DFT results

Q: What does r²SCAN give for the Pt-Cu compound Pt₇Cu (space group #225)?
A: The shear modulus is 76 GPa and the Young's modulus of elasticity is 209 GPa.

Q: What does r²SCAN give for the Li-Au-In compound LiAu₃In (space group #8)?
A: The compression modulus is 102 GPa.

Q: What does r2SCAN+rVV10 give for europium hafnium fluoride (EuHfF₇) (space group #4)?
A: The shear modulus is 29 GPa and the Young's modulus of elasticity is 67 GPa.

Q: What does r²SCAN give for potassium copper telluride (K₂Cu₅Te₅) (space group #63)?
A: The E_form is -0.44 eV atom⁻¹.

Q: What does r²SCAN give for BeAl₂SiN₄ (space group #31)?
A: The net magnetic moment μ is 0.00 μB per atom.

Q: What does HSE06 give for Pb₄Se₃S (space group #123)?
A: The calculated lowest direct bandgap is 0.68 eV.

Q: What does r²SCAN give for the (11-20) surface of Fe2Co2Al (space group R-3m)?
A: The surface energy γ is 2.51 J/m2.

Q: What does r2SCAN+rVV10 give for CaFe2O4-type strontium indate?
A: The cell volume per atom is 13.2 Å^3/atom.
When SrIn2O4 (Pnma) is measured, the volume is 13.10 Å³/atom (diffraction).

Task: estimate the r²SCAN result for yttrium nitride (Y₃N₂) (space group #166).
Answer: cell volume per atom 18.5 Å^3/atom

Task: estimate the diffusion Monte Carlo on cohesion (with LDA's fixed nodes, against r2SCAN) result for O3-NaScO₂ (space group #166).
Answer: cohesive energy correction ΔE_coh from diffusion quantum Monte Carlo -0.01 eV atom⁻¹

Task: estimate the r²SCAN result for the (013) surface plane of molybdenum manganese phosphide (MoMnP) (space group #62).
Answer: surface energy γ 1.70 J/m2

Task: estimate the DD-RSH-CAM with spin-orbit coupling result for InAsSe (space group #55).
Answer: calculated DD-RSH-CAM minimum direct gap minus fundamental gap 0.09 eV

Task: estimate the HSE06 result for Ag2InGaTe4 (space group I-4).
Answer: calculated lowest direct bandgap 1.13 eV and bandgap calculated with spin–orbit coupling (SOC) 0.90 eV
Experiment gives AgGa0.5In0.5Te2 (alloy, I-42d) a band gap of 1.14 eV (film, optical absorption).

Q: What does HSE06 give for LiCr₂(PO₄)₃ (space group #9)?
A: The calculated lowest direct bandgap is 1.95 eV, the ρ_calc is 3.17 g cm⁻³ and the signed distance to the hull of all other phases (positive above) is 85 meV per atom.

Task: estimate the r²SCAN result for the (112̄) surface plane of Fe-Co compound FeCo₆ (space group #12).
Answer: surface energy γ 2.50 J/m2

Task: estimate the PBEsol result for the Li-Rh compound LiRh (space group #187).
Answer: compression modulus 122 GPa

Task: estimate the r²SCAN result for Li₃BN₂ (lithium boron nitride) (space group #14).
Answer: shear modulus 37 GPa and Young's modulus of elasticity 94 GPa

Q: What does r²SCAN give for the Hf-Ta-Os compound Hf₄TaOs₅ (space group #123)?
A: The net magnetic moment μ is 0.00 μB per atom.

Q: What does r²SCAN give for CoB (cobalt monoboride) (space group #62)?
A: The ρ_calc is 7.67 g cm⁻³, the signed distance to the hull of all other phases (positive above) is -128 meV per atom, the cohesive energy per atom is 5.75 eV atom⁻¹ and the total density of states (TDOS) at EF is 0.11 per eV per atom.
In experiments on CoB (Pnma), the density is 7.25 g/cm³ (orthorhombic).

Q: What does optB86b-vdW give for bismuth tin selenide (Bi₂Sn₃Se₆) (space group #12) (nonmagnetic calculation)?
A: The cell volume per atom is 28.3 Å^3/atom.

Task: estimate the r²SCAN result for the (110) surface of MnFe7 (space group Im-3m).
Answer: surface energy γ 2.29 J/m2

Q: What does r2SCAN+rVV10 give for the (22-1) surface of Bi14O20(SO4) (space group Cm)?
A: The surface energy γ is 0.42 J/m2.

Q: What does r2SCAN+rVV10 give for yttrium scandium nitride (Y₅ScN₆) (space group #12)?
A: The ρ_calc is 5.65 g cm⁻³, the signed distance to the hull of all other phases (positive above) is 35 meV per atom and the cohesive energy per atom is 6.60 eV atom⁻¹.

Task: estimate the r2SCAN+U result for MnF2 (space group Pbcn).
Answer: cell volume per atom 12.9 Å^3/atom
Experimentally, MnF2 (P42/mnm) has a volume of 13.11 Å³/atom (diffraction).

Task: estimate the r²SCAN result for BiNb₂O₆F (space group #74) (remark: with spin-orbit coupling).
Answer: signed distance to the hull of all other phases (positive above) 97 meV per atom

Task: estimate the the RPA on the volume (on r2SCAN's orbitals) result for the Th-Pt compound Th₃Pt₅ (space group #189).
Answer: RPA atomic volume 21.90 Å^3/atom

Q: What does r²SCAN give for CeB2C (space group R-3m) (no spin)?
A: The calculated band-gap energy is 0.00 eV.

Task: estimate the r²SCAN result for KEr2CuSe4 (space group Cmcm).
Answer: compression modulus 51 GPa

Q: What does r2SCAN+U give for spinel nickel germanate?
A: The ρ_calc is 6.03 g cm⁻³ and the signed distance to the hull of all other phases (positive above) is -49 meV per atom.

Task: estimate the AFQMC on cohesion (against r2SCAN) result for potassium barium phosphide (KBaP) (space group #189).
Answer: cohesive energy correction ΔE_coh from AFQMC -0.06 eV atom⁻¹

Task: estimate the r²SCAN result for the Ta-Fe-Pd compound TaFePd₆ (space group #123).
Answer: net magnetic moment μ 0.00 μB per atom

Q: What does r²SCAN give for the (201) surface plane of titanium selenide (Ti₃Se₄) (space group #35)?
A: The surface energy γ is 0.44 J/m2.